Within PBE+D3(BJ), TaMoS4 (P-6m2) is found to have an E_f of -1.09 eV atom⁻¹.
hexagonal cadmium sulfide (-2.4% biaxial strain in the (0001) plane) was studied in revTPSS (remark: without LO-TO splitting), where its highest Γ-point phonon frequency equals 296 cm⁻¹. As measured, CdS (F-43m) has a highest zone-centre phonon of 246 cm⁻¹ (film, 4.1 nm, 100 K, in situ resonant Raman).
NiCu₉ (P-6m2) (-2% uniaxial strain along [11-20]) was studied in MACE-MPA-0 (machine-learned potential), where its average volume per atom equals 11.8 Å3/atom.
Within PBEsol, ordered W₀.₅Mo₀.₅O₃ (Pmm2) (-1.5% biaxial strain in the (001) plane) is found to have a calculated smallest direct gap of 0.646 eV.